Calculated properties

Q: What does BEEF-vdW give for Ru2VGe in Fm-3m?
A: The a is 6.039 Å.

Task: estimate the PBE+D3 result for BSb in F-43m.
Answer: a 5.221 Å

Task: estimate the r²SCAN0 result for CsCdInTe3 in C2/c.
Answer: a 12.655 Å, lattice parameter b 12.655 Å, c-axis length 24.642 Å and β angle 97.38 °

Q: What does BLYP give for EuB6 in Pm-3m?
A: The a is 4.186 Å.
In the lab, it shows a = 4.186 Å (CaB6 type, 300 K).

Q: What does LDA give for KInS2 in C2/c?
A: The a is 10.815 Å, the lattice parameter b is 10.813 Å, the c-axis length is 14.733 Å and the β angle is 102.60 °.

Task: estimate the OFR2 result for A15 V3Ga.
Answer: a 4.744 Å
Experimentally, V3Ga (Pm-3n) has a = 4.816 Å (A15).

Q: What does HSE06+D3 give for RhSn2 in I4/mcm?
A: The a is 6.350 Å and the c-axis length is 5.517 Å.
Experiment gives it a = 6.41, c = 5.656 Å (C16, phase stable above 500 C).

Q: What does B3LYP give for B11 ZrAg in P4/nmm?
A: The a is 3.522 Å and the c-axis length is 6.731 Å.
When it is measured, a = 3.47 Å (TiCu type (B11)).

Q: What does PBE+D3 give for hexagonal La2O2S in P-3m1?
A: The a is 4.034 Å and the c-axis length is 6.908 Å.
Measurements on it find a = 4.051, c = 6.943 Å (hexagonal).

Task: estimate the MS2 result for rhombohedral CsGeBr3 in R3m.
Answer: a 7.890 Å and c-axis length 9.897 Å
In experiments on it, a = 7.899, c = 9.998 Å (powder X-ray diffraction).

Task: estimate the r2SCAN result for LiNO3 in R-3c.
Answer: a 4.676 Å and c-axis length 14.959 Å
In the lab, LiNO3 (R-3c) shows a = 4.692, c = 15.206 Å (calcite type (NaNO3 structure), hexagonal cell, 293 K).

Task: estimate the PBEsol result for Pb7O4(BO3)Br3 in C2/c.
Answer: a 16.129 Å, lattice parameter b 8.910 Å, c-axis length 21.271 Å and β angle 97.09 °

Task: estimate the RPBE result for C-type Sc2O3.
Answer: a 9.979 Å
In the lab, it shows a = 9.845 Å (cubic).

Q: What does vdW-DF3-opt2 give for B2 TiNi in Pm-3m?
A: The a is 2.984 Å.
In experiments on it, a = 3.015 Å (B2, 298 K).

Q: What does revPBE give for Sc3CrO6 in R-3?
A: The a is 8.876 Å and the c-axis length is 10.352 Å.
As measured, Sc3CrO6 (R-3) has a = 8.82, c = 10.22 Å.

Q: What does PBE give for K3B6O10Br in R3m?
A: The a is 10.203 Å and the c-axis length is 9.070 Å.
Experiment gives K3B6O10Br (R3m) a = 10.125, c = 8.869 Å (296 K, diffraction).

Task: estimate the revTPSS result for TeCl4 in C2/c (remark: it relaxed far from the starting structure).
Answer: a 20.144 Å, lattice parameter b 11.108 Å, c-axis length 18.306 Å and β angle 116.29 °

Task: estimate the r²SCAN0 result for BiTeI in P3m1.
Answer: a 4.369 Å and c-axis length 7.237 Å
As measured, it has a = 4.339, c = 6.854 Å (hexagonal layered polar ambient-pressure phase, x-ray diffraction).

Q: What does HSE06 give for LiZnP in F-43m?
A: The a is 5.730 Å.
In experiments on it, a = 5.76 Å.

Task: estimate the optB88-vdW result for tetragonal EuVO4 in I41/amd.
Answer: a 7.292 Å and c-axis length 6.418 Å
As measured, it has a = 7.241, c = 6.368 Å (zircon, 300 K, powder XRD).

Q: What does r²SCAN+rVV10 give for 1T-PtS2 in P-3m1?
A: The a is 3.552 Å and the c-axis length is 5.127 Å.
Experimentally, PtS2 (P-3m1) has a = 3.543, c = 5.039 Å (diffraction).

Task: estimate the BEEF-vdW result for PdH in Fm-3m.
Answer: a 4.162 Å
Experiment gives it a = 4.11 Å (β, NaCl type, extrapolated to stoichiometric PdH).

Q: What does rev-vdW-DF2 give for CdI2-type TiCl2?
A: The a is 3.258 Å and the c-axis length is 6.276 Å.
Measurements on it find a = 3.56, c = 5.87 Å (CdI2 type).

Q: What does r²SCAN0 give for hexagonal close-packed Tl?
A: The a is 3.536 Å and the c-axis length is 5.462 Å.
Experimentally, it has a = 3.457 Å (α, hP2).

Q: What does PBEsol give for BiCdO2Cl in P21/m?
A: The a is 6.065 Å, the lattice parameter b is 4.169 Å, the c-axis length is 7.530 Å and the β angle is 99.57 °.
Experimentally, it has a = 7.588, b = 4.14, c = 6.059 Å (293 K, powder X-ray diffraction, on the paper's own axes).

Q: What does HSEsol give for La4FeSb2S10 in Pbcm?
A: The a is 14.889 Å, the lattice parameter b is 7.539 Å and the c-axis length is 13.238 Å.
Experimentally, it has a = 15.066, b = 7.59, c = 13.341 Å (293 K, diffraction, on the paper's own axes).

Task: estimate the LAK result for Na2WO4 in Fd-3m.
Answer: a 9.055 Å
Experiment gives Na2WO4 (Fd-3m) a = 9.13 Å (spinel, 298 K).

Q: What does PBE0 give for K2S in Fm-3m?
A: The a is 7.406 Å.
Measurements on it find a = 7.406 Å (anti-fluorite, 298 K).

Q: What does SCAN give for AlCl3 in C2/m?
A: The a is 5.946 Å, the lattice parameter b is 10.298 Å, the c-axis length is 6.301 Å and the β angle is 107.79 °.
Experimentally, it has a = 5.914, b = 10.234, c = 6.148 Å (diffraction structure refinement, on the paper's own axes).

Task: estimate the rev-vdW-DF2 result for Cu3Au-type Pd3Sn.
Answer: a 4.010 Å
When it is measured, a = 3.976 Å (L1_2).

Q: What does r²SCANh give for CsGeI3 in R3m?
A: The a is 8.448 Å and the c-axis length is 10.845 Å.
Measurements on it find a = 8.358, c = 10.61 Å (293 K, diffraction).

Q: What does RPBE give for hexagonal CrH?
A: The a is 2.690 Å and the c-axis length is 4.371 Å.
Measurements on it find a = 2.719, c = 4.433 Å (powder, 8 K, neutron diffraction).